PBE+D3(BJ) predicts that VSnS₄ (space group C2/m, #12) (under uniaxial strain of +0.8% in the [001] direction) has a mean atomic volume of 19.5 A^3/atom.
MACE-MPA-0 (machine-learned potential) predicts that Fe2Co4PbSi (space group R-3m) has a lowest zone-centre optic mode frequency (negative when imaginary) of 107.9 cm-1.
DFT (PBEsol) predicts that CoNiSi₂ (space group Pmc2₁, #26) has a mean atomic volume of 11.6 A^3/atom.
DFT-LDA gives GaAlAsSb (space group P3m1) a mean atomic volume of 25.3 A^3/atom.
DFT (PBE) predicts that ScCoSn (space group Pnma, #62) has a formation energy of -0.47 eV per atom.
DFT (PBEsol) predicts that LiHNb₂O₆ (space group R3, #146) (at 1.5 gigapascals) (remark: doubtful: the k-points may have missed a band edge, or a crossing of bands) has an electron effective mass of 1.61 m0.
DFT (PBE) predicts that purple plague (AuAl₂) (space group Fm3̄m, #225) has a bulk modulus K of 105 GPa.
GW (G0W0@PBE) predicts that Mg2ZnO3 (space group P-3m1) (-2% uniaxial strain along [0001]) has a calculated smallest valence-to-conduction band gap at the same k-point of 5.277 eV.
DFT (PBEsol) predicts that D022 titanium trialuminide has a formation energy of -0.41 eV per atom. Experimentally, it has a formation enthalpy of -34 kcal/mol.
PET-OMAD-S (machine-learned potential) gives Na₂CuCl₃ (space group P3̄m1, #164) an elastic stiffness constant C11 of 25.17 GPa, an elastic stiffness constant C12 of 62.38 GPa, an elastic stiffness constant C13 of 25.17 GPa, an elastic stiffness constant C33 of 58.52 GPa and an elastic stiffness constant C44 of 4.48 GPa.
PBE+U predicts that Ho₂Mn₂O₇ (space group Fd3̄m, #227) has an a-axis length of 9.996 Å. When it is measured, a = 9.899 Å (powder, X-ray diffraction).
SevenNet-l3i5 (machine-learned potential) gives Cs₂AuBr₄ (space group I4/mmm, #139) an elastic stiffness constant C11 of 19.86 GPa, an elastic stiffness constant C12 of 7.60 GPa, an elastic stiffness constant C13 of 7.92 GPa, an elastic stiffness constant C33 of 20.30 GPa and an elastic stiffness constant C44 of 0.08 GPa.
DFT (PBE) predicts that SnSi₅C₄Ge₂ (space group P3m1, #156) has a density of states N(E) averaged over approximately E_F ± 0.4 eV of 0.157 states/eV per atom.
MACE-MPA-0 (machine-learned potential) gives Zr₃Si₃N₈ (space group R3, #146) an elastic stiffness constant C44 of 57.09 GPa, a Poisson's ratio from the Hill-averaged bulk and shear moduli of 0.282, an aggregate compressional wave velocity V_P of 6.788 km s⁻¹, an aggregate shear-wave velocity V_S of 3.742 km s⁻¹ and a θ_D^el of 543.5 K.
DFT (PBEsol) gives dicalcium cuprate (space group Immm, #71) a ρ of 4.346 g/cm3, an average nearest-neighbor distance ⟨d_NN⟩ of 2.035 Å, an a-axis length of 3.228 Å, a unit cell dimension b of 3.780 Å, a lattice constant c of 12.01 Å and a mean bond length between the Ca site and its 7 nearest neighbours of 2.438 Å. Experimentally, it has a density of 4.21 g/cm³ (single crystal, X-ray density) and a = 3.259, b = 3.779, c = 12.239 Å (diffraction, on the paper's own axes).
PBE+D3 predicts that Sr₂CdP₂ (space group Ibam, #72) (lattice fixed to that of Sr₂ZnP₂) has an electron effective mass of 0.49 m0.